Q: What does DFT (LDA) give for NbV2Al3 (C2/m, no. 12)?
A: The density of states within about 0.4 eV of the Fermi energy is 0.709 states/eV per atom.

Q: What does HISS+SOC give for La2Y3Ta2O12 (C2/m, no. 12) (remark: doubtful: a missing or small moment may come from starting with too little spin, or none)?
A: The density of states within about 0.4 eV of the Fermi energy is 0.079 states/eV per atom.

Task: estimate the DFT-PBEsol result for LaMn2Ge2N (Cmmm) (+2% biaxial strain in the (001) plane, other dimensions held).
Answer: density of states within about 0.4 eV of the Fermi energy 0.659 states/eV per atom, maximum zone-centre vibrational frequency of the computational cell 480.8 cm⁻¹, maximum spin magnetic moment on a single atom 2.272 μB, total energy per atom referenced to zero strain 11.10 meV per atom and mean in-plane stress σ∥ (positive = tensile) 5.762 GPa

Task: estimate the TM result for MgNiPdAl (I4/mmm, no. 139).
Answer: density of states within about 0.4 eV of the Fermi energy 0.440 states/eV per atom and alloy formation enthalpy from the P4/mmm parent compounds MgNi2Al and MgPd2Al 25.99 meV per atom

Q: What does DFT (LDA) give for Pd2AlGaTe8 (P-1)?
A: The density of states within about 0.4 eV of the Fermi energy is 0.469 states/eV per atom.

Q: What does SOGGA give for Ti2CuAl3 (P2/m, no. 10)?
A: The density of states within about 0.4 eV of the Fermi energy is 0.526 states/eV per atom.

Task: estimate the HSEsol result for PdPtNi2GeSi (P4mm, no. 99).
Answer: density of states within about 0.4 eV of the Fermi energy 0.117 states/eV per atom

Task: estimate the DFT (LDA) result for Fr2RhF5 (P4/mmm).
Answer: density of states within about 0.4 eV of the Fermi energy 0.713 states/eV per atom, electron spin polarization in an energy window around EF -4.88 % and maximum spin magnetic moment on a single atom 0.115 μB

Q: What does r2SCAN+rVV10 give for NbSnS4 (P2/m, no. 10)?
A: The density of states within about 0.4 eV of the Fermi energy is 0.356 states/eV per atom.

Task: estimate the rev-vdW-DF2 result for ZrMo2N3 (P4/nmm, no. 129).
Answer: density of states within about 0.4 eV of the Fermi energy 0.542 states/eV per atom

Q: What does r2SCAN+SOC give for Ti10PbSi (C2/m, no. 12)?
A: The density of states within about 0.4 eV of the Fermi energy is 1.129 states/eV per atom and the alloy formation enthalpy from the Cmmm parent compounds Ti5Si and Ti5Pb is 24.46 meV per atom.

Q: What does DFT-HSE06 give for LaYSc2Au4Al4 (C2/m, no. 12) (at the lattice parameters of LaYSc2Au4Ga4)?
A: The density of states within about 0.4 eV of the Fermi energy is 0.372 states/eV per atom.

As measured, unstrained Mn3N2 (I4/mmm) has an ordered moment of 3.4 μB (for Mn, 11 K, neutron powder diffraction).
Task: estimate the r2SCAN+rVV10 result for eta-Mn3N2 (uniaxial strain ∥ [001]: -1.6%).
Answer: density of states within about 0.4 eV of the Fermi energy 0.318 states/eV per atom and maximum spin magnetic moment on a single atom 3.473 μB

Task: estimate the DFT-HSE06 result for Zr4FeCo (I422).
Answer: density of states within about 0.4 eV of the Fermi energy 0.635 states/eV per atom

Q: What does rVV10 give for HfTeSe (C2/m, no. 12)?
A: The density of states within about 0.4 eV of the Fermi energy is 0.185 states/eV per atom and the alloy formation enthalpy from the P-3m1 parent compounds HfSe2 and HfTe2 is 3.536 meV per atom.

Q: What does optB86b-vdW give for La2NiZnB (P4/mmm, no. 123)?
A: The density of states within about 0.4 eV of the Fermi energy is 0.863 states/eV per atom.

Task: estimate the DFT-HSE06 result for Ru2CuPtO8 (Immm, no. 71) (-1.5% biaxial strain parallel to (100)).
Answer: density of states within about 0.4 eV of the Fermi energy 0.230 states/eV per atom, total energy per atom referenced to zero strain 5.988 meV per atom and mean in-plane stress σ∥ (positive = tensile) -6.557 GPa

Task: estimate the DFT-r2SCAN result for Sc3C2 (C2/m, no. 12).
Answer: density of states within about 0.4 eV of the Fermi energy 0.346 states/eV per atom and maximum zone-centre vibrational frequency of the computational cell 635.2 cm⁻¹

Measurements on Mo (Im-3m) find a shear modulus of 125.6 GPa, a Young's modulus of 331 GPa (wire filament), a C11 of 460 GPa (bcc, single crystal, 298 K), a C12 of 172.7 GPa (single crystal) and a C44 of 109.2 GPa (single crystal, 273 K).
Task: estimate the DFT-PBEsol result for Mo.
Answer: density of states within about 0.4 eV of the Fermi energy 0.645 states/eV per atom, shear modulus (VRH average) 126.3 GPa, modulus of elasticity (Hill average) 329.4 GPa, C11 494.5 GPa, C12 173.3 GPa and C44 107.4 GPa

Q: What does DFT-r2SCAN give for EuNiZnAl2 (Fmm2, no. 42)?
A: The density of states within about 0.4 eV of the Fermi energy is 1.551 states/eV per atom, the electron spin polarization in an energy window around EF is 63.34 % and the maximum spin magnetic moment on a single atom is 6.758 μB.

Task: estimate the r2SCAN+D3(BJ)+SOC result for VS2 (P6_3/mmc, no. 194).
Answer: density of states within about 0.4 eV of the Fermi energy 0.391 states/eV per atom, maximum spin magnetic moment on a single atom 0.996 μB and largest single-atom μ_orb (magnitude) 0.012 μB

Q: What does r2SCAN+rVV10 give for Ca4Co4BCSi2 (C2/m, no. 12)?
A: The density of states within about 0.4 eV of the Fermi energy is 0.449 states/eV per atom.

Task: estimate the rVV10 result for Hf2SnPtSe8 (P2/m, no. 10).
Answer: density of states within about 0.4 eV of the Fermi energy 0.284 states/eV per atom

Task: estimate the DFT-HSE06 result for Ta2VC3 (P4/nmm).
Answer: density of states within about 0.4 eV of the Fermi energy 0.305 states/eV per atom, shear modulus (VRH average) 235.8 GPa, modulus of elasticity (Hill average) 572.9 GPa, C11 669.3 GPa, C12 240.8 GPa and C13 129.2 GPa